Q: What does EAM (force field) give for Fe2Mo (P63/mmc) (+1% biaxial strain parallel to (10-10))?
A: The atomic volume is 13.3 A^3/atom.

Task: estimate the BLYP result for C (Fd-3m).
Answer: atomic volume 6.0 A^3/atom
In the lab, it shows a volume of 5.67 Å³/atom (303 K, diffraction).

Task: estimate the SevenNet-0 (machine-learned potential) result for ScBiO3 (R3c).
Answer: ΔEf -2.42 eV per atom

Task: estimate the PBE+U result for Mn2BiSb3O8 (Ama2).
Answer: magnetic moment per atom 0.00 Bohr magnetons per atom